First-principles data

compound & space group & case & method & remark & result & expt. \\
\hline
MoN$_{2}$Ti & No. 194 & - & DFT (PBEsol) & doubtful: it includes the strain energy of another functional's geometry & formation energy from the elements -1.21 eV/atom & - \\
BaO$_{6}$Sb$_{2}$ & No. 162 & -1.2% isotropic strain within the (0001) plane & PBE0 & - & computed E$_{gap}$ 5.46 eV & - \\
C$_{2}$NbTa & No. 25 & - & DFT (PBEsol) & - & density 10.92 g cm⁻³; ⟨d$_{NN}$⟩ 2.251 Å & - \\
Ge$_{4}$Si$_{3}$Sn & No. 121 & +3.6% shear, axes [001] and [110] & SevenNet-0 (machine-learned potential) & without LO-TO splitting & highest phonon wavenumber at q = 0 (without LO–TO splitting) 336 cm⁻¹ & - \\
Li$_{2}$Pt & No. 191 & - & PET-MAD-S 1.6 (machine-learned potential) & - & formation energy from the elements -0.56 eV/atom & - \\
CdMgSe$_{2}$ & No. 122 & - & DFT (PBEsol) & without LO-TO splitting & highest phonon wavenumber at q = 0 (without LO–TO splitting) 289 cm⁻¹ & - \\
AlFe$_{3}$H & No. 221 & -2.4% axial strain in the [110] direction & DFT (PBEsol) & - & density of electronic states g(E) within roughly 0.2 eV on either side of the Fermi level 0.715 states/eV per atom; DOS spin polarization near E$_{F}$ -82.26 %; maximum local spin moment 1.866 Bohr magnetons; strain energy per atom 3.844 meV/atom; σ$_{uniaxial}$ (tensile > 0) -5.684 GPa & - \\
HfTi3O8 & Cmmm & +1% biaxial strain in the (001) plane & DFT-LDA & - & strain energy per atom 2.629 meV/atom; ⟨σ$_{∥}$⟩ (tension positive) 3.904 GPa & - \\
CHf$_{4}$N$_{4}$Zr & No. 160 & +2.4% axial strain in the [1$\bar{1}$00] direction & PET-OMat-S (machine-learned potential) & - & mean atomic volume 12.1 Å3/atom & - \\
TaZr & No. 221 & - & r2SCAN meta-GGA & - & formation energy from the elements 0.25 eV/atom & - \\
S$_{3}$Zr & - & nanosheet & HSEsol & - & electron affinity (EA) 4.65 eV & - \\
PtS$_{4}$Sn & - & nanosheet, strained +2.4% along both in-plane axes & DFT (PBEsol) & - & strain energy per atom 12.98 meV/atom; mean normal membrane stress (tension positive) 2.279 N/m & - \\
YHfZr2 & P3m1 & - & MACE-MPA-0 (machine-learned potential) & - & G$_{VRH}$ 38.66 GPa; VRH Young's modulus 100.5 GPa; single-crystal elastic constant C11 141.3 GPa; single-crystal elastic constant C12 66.52 GPa; single-crystal elastic constant C13 51.62 GPa; single-crystal elastic constant C33 133.5 GPa & - \\
YbPd2Pb2 & I4/mmm & at 4.5 GPa & r2SCAN meta-GGA & - & density of electronic states g(E) within roughly 0.2 eV on either side of the Fermi level 0.409 states/eV per atom & - \\
BiClO$_{2}$Pb & No. 63 & -3% isotropic strain within the (100) plane & DFT (PBEsol) & without LO-TO splitting & highest phonon wavenumber at q = 0 (without LO–TO splitting) 547 cm⁻¹ & - \\
skutterudite As$_{3}$Co & - & - & DFT (PBE) & - & mean atomic volume 17.7 Å3/atom & volume 17.20 Å³/atom (diffraction) \\
AlN$_{5}$Sc$_{4}$ & No. 166 & - & optB86b-vdW & doubtful: it includes the strain energy of another functional's geometry & formation energy from the elements -1.98 eV/atom & - \\
rocksalt CTa & - & -2.4% isotropic strain within the (001) plane & PET-OMAD-S (machine-learned potential) & - & strain energy per atom 31.63 meV/atom; ⟨σ$_{∥}$⟩ (tension positive) -20.43 GPa & - \\
MoS$_{6}$Se$_{2}$W$_{3}$ & No. 156 & -1.5% axial strain in the [11$\bar{2}$0] direction & GFN1-xTB (tight binding) & - & computed lowest direct band-gap energy E$_{dir}$ 0.922 eV & - \\
As$_{2}$B$_{7}$N$_{2}$P$_{3}$ & No. 44 & - & DFT (PBEsol) & - & density 3.960 g cm⁻³; ⟨d$_{NN}$⟩ 1.857 Å; cell length a 3.080 Å; b lattice parameter 3.086 Å; lattice constant c 30.57 Å; d$_{avg}$ (B site to first-shell neighbours) 1.860 Å & - \\
Ga$_{2}$LaO$_{6}$Y & No. 123 & at p = 3 GPa & DFT (PBE) & - & cell length a 5.457 Å; lattice constant c 3.850 Å; density 6.711 g cm⁻³; ⟨d$_{NN}$⟩ 2.084 Å; d$_{min}$(Ga–first shell) 1.925 Å; longest Ga–neighbour distance in the first coordination sphere 1.930 Å & - \\
CoFe3 & P4/mmm & +1.5% biaxial strain in the (001) plane & LAK & - & density of electronic states g(E) within roughly 0.2 eV on either side of the Fermi level 0.304 states/eV per atom; average v$_{F}$ 6.508 10⁵ m/s; DOS spin polarization near E$_{F}$ -27.37 %; maximum local spin moment 2.840 Bohr magnetons & - \\
trigonal AlBi3In2 & P3m1, trigonal & - & DFT (PBEsol) & - & formation energy from the elements 0.08 eV/atom & - \\
O$_{8}$PbSiSn$_{2}$ & No. 5 & - & DFT (PBE) & - & mean distance between the lead site and the 4 closest atoms 2.183 Å & - \\
MgCdZn2O4 & P1 & - & PBEsol+D3 & - & hole effective mass (harmonic mean over directions) 0.551 m_0; energy relative to the Pm ordering -2.801 meV/atom & - \\
FeGa & No. 221 & - & DFT-LDA & - & density of electronic states g(E) within roughly 0.2 eV on either side of the Fermi level 1.136 states/eV per atom; average v$_{F}$ 2.940 10⁵ m/s; DOS spin polarization near E$_{F}$ -67.48 %; maximum local spin moment 0.622 Bohr magnetons & - \\
AlGaP$_{2}$ & No. 115 & - & r2SCAN+rVV10 & - & G$_{VRH}$ 54.04 GPa; VRH Young's modulus 135.3 GPa; single-crystal elastic constant C11 173.4 GPa; single-crystal elastic constant C12 33.60 GPa; single-crystal elastic constant C13 66.12 GPa & - \\
Li3Al2 & R-3m & - & DFT (PBE) & - & mean atomic volume 16.1 Å3/atom & - \\
As$_{4}$Sn$_{3}$ & No. 215 & - & GW (G₀W₀@PBE) & - & computed E$_{gap}$ 0.71 eV & - \\
Ga$_{4}$SiSn$_{3}$ & No. 121 & - & DFT (PBEsol) & - & formation energy from the elements 0.08 eV/atom & - \\
WC-type MoN & No. 187 & [1$\bar{1}$00] axis strained by +2%, remaining dimensions unchanged & PET-MAD-S 1.6 (machine-learned potential) & without LO-TO splitting & highest phonon wavenumber at q = 0 (without LO–TO splitting) 395 cm⁻¹ & - \\
O$_{5}$VW & No. 25 & +1.5% isotropic strain within the (001) plane & DFT (PBE) & - & longest V–neighbour distance in the first coordination sphere 1.784 Å; lattice strain perpendicular to the (001) planes -0.369 % & - \\